Compound & Symmetry & System & Method & Remark & Result & expt. \\
\hline
Ni$_{4}$MnCa$_{2}$As$_{3}$ & P-4m2, tetragonal & - & r²SCAN + spin-orbit coupling & - & manganese orbital moment m$_{orb}$ for S ∥ c 0.019 μB; m$_{orb}$(Mn) for M ∥ a 0.016 μB & - \\
SnGaAu$_{6}$ & R-3, rhombohedral & 197Au Mössbauer effect & r2SCAN & - & ΔE$_{Q}$(Au) -1.73 mm/s; V$_{zz}$(Au) -14.5 ×10²¹ V/m² & - \\
GaInAuCa & Cmc2$_{1}$, orthorhombic & - & r2SCAN & - & Au quadrupolar coupling magnitude 110 MHz; highest Au NQR frequency 56.0 MHz & - \\
Ni2Pd8Zn & C2/m & - & r²SCAN + spin-orbit coupling & - & MAE per unit volume 0.35 MJ/m³; anisotropy energy E$_{ani}$ 0.17 meV per magnetic atom; μ₀H_a 3.1 T; κ (magnetic hardness) 2.31; theoretical limit of the magnetic energy product (BH)_max 17 kJ/m³ & - \\
Bi$_{2}$Sr$_{2}$Ba & P-3m1, trigonal & - & r²SCAN + spin-orbit coupling & The undoped crystal's own electrons and holes change the coefficient by 10 μV/K or more up to 10¹⁸ per cm³ at 900 K, and the second set's often at heavier doping and lower temperature too. Those values hang on the gap, and on giving electrons and holes the same relaxation time. r2SCAN usually makes a gap too narrow. HSE06 gives these bands a gap of 1.01 eV & Seebeck coefficient S (undoped, DOS scattering, 600 K) -47 uV/K & - \\
InSr$_{4}$Ge & C2/c, monoclinic & - & r2SCAN & - & Ge quadrupolar coupling magnitude 85.3 MHz; highest Ge NQR frequency 14.2 MHz & - \\
Bi$_{3}$Sr$_{2}$ & Pnna, orthorhombic & n-type carriers & HSE06 + spin-orbit coupling & - & maximum power factor divided by relaxation time at 600 K 1.8 ×10¹⁰ W/(m K² s) & - \\
Al$_{4}$Au$_{3}$La$_{2}$Si$_{2}$ & Cmmm, orthorhombic & - & r2SCAN & - & asymmetry parameter of the electric field gradient at La 0.00; asymmetry parameter of the electric field gradient at Si 0.12 & - \\
Ba3Sr4Ag2 & C2/m & - & r2SCAN & - & V$_{zz}$(Ag) 5.06 ×10²¹ V/m²; asymmetry parameter of the electric field gradient at Ag 0.14 & - \\
Na4Rh3IrS8 & R-3m & - & r2SCAN & - & V$_{zz}$(Ir) 9.57 ×10²¹ V/m²; asymmetry parameter of the electric field gradient at Ir 0.00; Ir quadrupolar coupling magnitude 189 MHz; highest Ir NQR frequency 94.4 MHz & - \\
VRuSe$_{4}$ & P1, triclinic & - & r²SCAN+rVV10 & - & net magnetic moment μ 0.0 μ_B/atom & - \\
AuGeTeO6 & C2/c & - & r2SCAN & - & V$_{zz}$(Au) 12.3 ×10²¹ V/m²; asymmetry parameter of the electric field gradient at Au 0.96; Au quadrupolar coupling magnitude 163 MHz; highest Au NQR frequency 93.5 MHz & - \\
RhCoBaO$_{6}$ & P1, triclinic & - & r²SCAN+U & - & rms vibrational amplitude of Ba in the a direction at 298 K 0.110 Å; Ba rms displacement from equilibrium along b, ⟨u_b²⟩^(1/2), at 298 K 0.107 Å; Ba c-axis RMS displacement at 298 K 0.076 Å; rms vibrational amplitude of Co in the a direction at 298 K 0.069 Å; Co rms displacement from equilibrium along b, ⟨u_b²⟩^(1/2), at 298 K 0.068 Å; Co c-axis RMS displacement at 298 K 0.085 Å & - \\
Sr$_{7}$H$_{12}$Br$_{2}$ & P-6, hexagonal & - & r2SCAN & - & e⁻ polaron eff. mass 8.6 m_e & - \\
Ba4PaIr3O12 & R-3m & - & r²SCAN shifted to the HSE06 gap & - & α at 589 nm (direct transitions only) 4.2 per μm & - \\
type-I clathrate Si & Pm-3n & - & r2SCAN & - & e⁻ polaron eff. mass 0.82 m_e; hole-polaron mass m$_{pol}$ 0.73 m_e & - \\
TiScSbO$_{6}$ & P-31c, trigonal & Sb-on-Ti antisite defect, optimal growth conditions for forming the defect & r²SCAN with HSE06 band edges & further charges may be stable & defect formation energy E^f for a mid-gap Fermi level -0.79 eV & - \\
α-Al2O3 & R-3c & B on Al's site, in the growth that favours it most & r²SCAN with HSE06 band edges & - & formation energy (charge +3, Fermi level at VBM) 0.43 eV; formation energy (charge +2, Fermi level at VBM) 0.88 eV; formation energy (charge +1, Fermi level at VBM) 0.19 eV & - \\
Sc2Mg3Fe2 & Cmmm & - & r2SCAN & - & highest magnon speed 32 km s⁻¹; slowest spin-wave velocity v$_{sw}$ 25 km s⁻¹ & - \\
Pt$_{9}$CoMn$_{2}$ & P4/mmm, tetragonal & - & r²SCAN + spin-orbit coupling & - & manganese orbital moment m$_{orb}$ for S ∥ c 0.022 μB; cobalt orbital moment m$_{orb}$ for S ∥ c 0.064 μB; m$_{orb}$(Mn) for M ∥ a 0.025 μB; m$_{orb}$(Co) for M ∥ a 0.072 μB & - \\
Hf2Mn2Ga & P4/mbm & - & r²SCAN + spin-orbit coupling & - & hafnium orbital moment m$_{orb}$ for S ∥ c -0.033 μB; manganese orbital moment m$_{orb}$ for S ∥ c -0.006 μB; gallium orbital moment m$_{orb}$ for S ∥ c -0.009 μB; Hf orbital moment for magnetization along [110] -0.025 μB; Ga orbital moment for magnetization along [110] -0.002 μB & - \\
FeNi$_{3}$Te$_{4}$ & P-43m, cubic & - & r²SCAN + spin-orbit coupling & - & m$_{orb}$(Ni) for M ∥ a 0.042 μB; m$_{orb}$(Te) for M ∥ a 0.008 μB; orbital magnetic moment of nickel with spins along the b axis 0.039 μB; orbital magnetic moment of tellurium with spins along the b axis 0.006 μB & - \\
Al$_{4}$CdAs$_{4}$S & R3m, rhombohedral & holes in the valence band & HSE06 + spin-orbit coupling & - & maximum power factor divided by relaxation time at 600 K 15 ×10¹⁰ W/(m K² s); maximum power factor divided by relaxation time at 900 K 32 ×10¹⁰ W/(m K² s) & - \\
orthorhombic Au$_{2}$O$_{3}$ (110) with a tetragonal AlGaAs$_{2}$ (100) [zincblende (110)] overlayer & - & - & r²SCAN+rVV10 & - & ideal work of separation (W$_{sep}$) 3.20 J m⁻²; interface dipole -1.51 eV & - \\
MnPdPt2 & I4/mmm & - & r²SCAN + spin-orbit coupling & - & MAE per unit volume 9.30 MJ/m³; anisotropy energy E$_{ani}$ 3.5 meV per magnetic atom & - \\
Ca2IrPdSn4 & Amm2 & - & r2SCAN & - & V$_{zz}$(Ir) -10.0 ×10²¹ V/m²; asymmetry parameter of the electric field gradient at Ir 0.57; Ir quadrupolar coupling magnitude 197 MHz; highest Ir NQR frequency 104 MHz; V$_{zz}$(Pd) 1.88 ×10²¹ V/m² & - \\
lanthanum copper oxysulfide & P4/nmm, tetragonal & at the r2SCAN geometry & G₀W₀@HSE06 & - & calculated minimum vertical gap between the valence and conduction bands 3.46 eV & band gap 3.14 eV (tetragonal layered LaCuOS-type, powder, optical absorption edge) \\
BaPt2Sn2 & C2/m & - & r2SCAN & - & V$_{zz}$(Pt) -21.5 ×10²¹ V/m²; asymmetry parameter of the electric field gradient at Pt 0.58 & - \\
IrRh$_{3}$K$_{4}$O$_{8}$ & R-3m, rhombohedral & - & r2SCAN & - & V$_{zz}$(Rh) -1.31 ×10²¹ V/m²; asymmetry parameter of the electric field gradient at Rh 0.44; V$_{zz}$(Ir) 1.60 ×10²¹ V/m²; asymmetry parameter of the electric field gradient at Ir 0.00; Ir quadrupolar coupling magnitude 31.5 MHz; highest Ir NQR frequency 15.7 MHz & - \\
PtFe$_{5}$ & Cmmm, orthorhombic & - & r²SCAN + spin-orbit coupling & - & orbital magnetic moment of platinum with spins along the b axis 0.119 μB; platinum orbital moment m$_{orb}$ for S ∥ c 0.128 μB & - \\
InIr$_{2}$Si & P2/m, monoclinic & - & r2SCAN & - & V$_{zz}$(Ir) 6.31 ×10²¹ V/m²; asymmetry parameter of the electric field gradient at Ir 0.50; Ir quadrupolar coupling magnitude 125 MHz; highest Ir NQR frequency 64.8 MHz & - \\
PtPd$_{5}$Fe$_{4}$ & P4/mmm, tetragonal & - & r²SCAN + spin-orbit coupling & - & platinum orbital moment m$_{orb}$ for S ∥ c 0.025 μB; m$_{orb}$(Pt) for M ∥ a 0.044 μB & - \\